{"formula": "NaCuH₂O₂", "sg": "P-4m2", "xc": "LDA", "remark": "doubtful: it includes the strain energy of another functional's geometry", "formation energy per atom [eV per atom]": -1.01}
{"formula": "211 MAX phase vanadium aluminium carbide", "xc": "MS2", "formation energy per atom [eV per atom]": -0.51, "experiment": "formation enthalpy -188 kJ/mol (give or take 0.037, at 298 K, from a reaction's equilibrium temperature)"}
{"formula": "Li₂NiFeO₄", "sg": "I-4m2", "xc": "PBEsol", "remark": "doubtful: it includes the strain energy of another functional's geometry", "formation energy per atom [eV per atom]": -1.44}
{"formula": "PVSe₄", "sg": "P-6m2", "xc": "PW91", "remark": "doubtful: it includes the strain energy of another functional's geometry", "formation energy per atom [eV per atom]": -0.20}
{"formula": "Pb2NI", "sg": "R-3m", "xc": "PET-MAD-S 1.6 (machine-learned potential)", "formation energy per atom [eV per atom]": 0.03}
{"formula": "SrPdCoBi₂", "sg": "P2₁/m", "xc": "PBE", "formation energy per atom [eV per atom]": -0.32}
{"formula": "ThCr2Si2-type BaPd₂As₂", "sg": "I4/mmm", "xc": "PET-MAD-S 1.6 (machine-learned potential)", "formation energy per atom [eV per atom]": -0.84}
{"formula": "PdRu₅GeSi₅", "sg": "P4mm", "xc": "PBE", "remark": "doubtful: it includes the strain energy of another functional's geometry", "formation energy per atom [eV per atom]": -0.36}